DFT results

At the DFT-PBEsol level, monoclinic Mg$_2$Si$_2$P$_3$Sb in C2 (remark: doubtful) shows a relative permittivity ε$_r$ (electronic contribution, averaged over directions) of 10.31 and an isotropically averaged refractive index n(λ → ∞) of 3.211.

At the DFT-PBEsol level, monoclinic Ag$_2$SrI$_4$ in C2/m shows a relative permittivity ε$_r$ (electronic contribution, averaged over directions) of 4.469 and an isotropically averaged refractive index n(λ → ∞) of 2.114.

In the lab, unstrained BeSe (F-43m) shows an electronic permittivity of 6.1. According to DFT (r2SCAN), zinc-blende BeSe in F-43m (+0.5% biaxial strain in the (001) plane) has a relative permittivity ε$_r$ (electronic contribution, averaged over directions) of 5.563, an isotropically averaged refractive index n(λ → ∞) of 2.359 and a n$_e$ − n$_o$ of -0.007.

At the DFT-PBEsol level, orthorhombic BaCaPt$_2$O$_6$ in Amm2 (remark: doubtful) shows a relative permittivity ε$_r$ (electronic contribution, averaged over directions) of 8.121 and an isotropically averaged refractive index n(λ → ∞) of 2.850.

At the DFT (r2SCAN) level, monoclinic PbMg$_2$CdZn$_2$Se$_6$ in Cm shows a relative permittivity ε$_r$ (electronic contribution, averaged over directions) of 6.193 and an isotropically averaged refractive index n(λ → ∞) of 2.489.

At the r2SCAN+D3(BJ)-ATM level, Ca2Cd2AsS2Cl in Imm2 (remark: doubtful) shows a relative permittivity ε$_r$ (electronic contribution, averaged over directions) of 6.749 and an isotropically averaged refractive index n(λ → ∞) of 2.598.

According to DFT (r2SCAN), orthorhombic lanthanum diselenide (LaSe$_2$) in Immm has a relative permittivity ε$_r$ (electronic contribution, averaged over directions) of 6.541 and an isotropically averaged refractive index n(λ → ∞) of 2.558.

At the r2SCAN+D3(BJ) level, Cs3PS3 in R3m (+1.5% uniaxial strain along [1-100], other dimensions held) shows a relative permittivity ε$_r$ (electronic contribution, averaged over directions) of 3.643 and an isotropically averaged refractive index n(λ → ∞) of 1.909.

According to EV93, orthorhombic Ba$_2$Ta$_2$O$_7$ in Cmcm (at a pressure of 20 GPa) has a relative permittivity ε$_r$ (electronic contribution, averaged over directions) of 4.774 and an isotropically averaged refractive index n(λ → ∞) of 2.185.

At the DFT-PBEsol level, orthorhombic silver thiophosphate (Ag$_3$PS$_4$) in Pmn2$_1$ (remark: doubtful) shows a relative permittivity ε$_r$ (electronic contribution, averaged over directions) of 7.868 and an isotropically averaged refractive index n(λ → ∞) of 2.805.

According to DFT (r2SCAN), tetragonal Ca$_4$Sc$_2$Ga$_4$O$_{13}$ in I$\bar{4}$2m has a relative permittivity ε$_r$ (electronic contribution, averaged over directions) of 2.921, an isotropically averaged refractive index n(λ → ∞) of 1.709 and a n$_e$ − n$_o$ of -0.003.

At the AM05 level, Ba2CdB2O6 in C2/m (+3% uniaxial strain along [010]) shows a relative permittivity ε$_r$ (electronic contribution, averaged over directions) of 3.606 and an isotropically averaged refractive index n(λ → ∞) of 1.899.